1. MoSi2-type Al2Os, (110) biaxial strain, ε = +1%: SevenNet-l3i5 (machine-learned potential) atomic volume 14 Å³ per atom
2. CaGaHSi (P3m1): PET-OMat-S (machine-learned potential) atomic volume 17 Å³ per atom; vs measured: volume = 17.26 Å³/atom (diffraction)
3. AuGeLu (P63mc): r2SCAN atomic volume 20 Å³ per atom; vs measured: volume = 19.68 Å³/atom (diffraction)
4. body-centered cubic Rb, under 4.5 GPa: SevenNet-0 (machine-learned potential) atomic volume 52 Å³ per atom; vs measured: Rb (Im-3m) at ambient pressure: volume = 88.56 Å³/atom (90 K, diffraction)
5. zinc-blende CSi: revTPSS atomic volume 10 Å³ per atom; vs measured: volume = 10.35 Å³/atom (diffraction)
6. InP, under 4 GPa: PBEsol atomic volume 24 Å³ per atom; vs measured: InP (F-43m) at ambient pressure: volume = 25.03 Å³/atom (diffraction)
7. fcc Ir (Fm-3m): PET-OMat-S (machine-learned potential) atomic volume 15 Å³ per atom; vs measured: volume = 14.15 Å³/atom (diffraction)
8. hcp Sc: r2SCAN atomic volume 25 Å³ per atom; vs measured: volume = 24.81 Å³/atom (diffraction)
9. α-Ti (P63/mmc): LDA atomic volume 16 Å³ per atom; vs measured: volume = 17.66 Å³/atom (diffraction)
10. B3 OZn, uniaxially strained by +2.4% along [110]: rigid-ion Morse (force field) atomic volume 12 Å³ per atom; vs measured: unstrained OZn (P63mc): volume = 11.80 Å³/atom (diffraction)
11. GeMg4Sn (P4/mmm): PET-OMAD-S (machine-learned potential) atomic volume 23 Å³ per atom
12. Be2MgN2 (P-3m1), uniaxially strained by +1% along [0001]: TPSS atomic volume 8 Å³ per atom; vs measured: unstrained Be2MgN2 (P-3m1): volume = 7.70 Å³/atom (diffraction)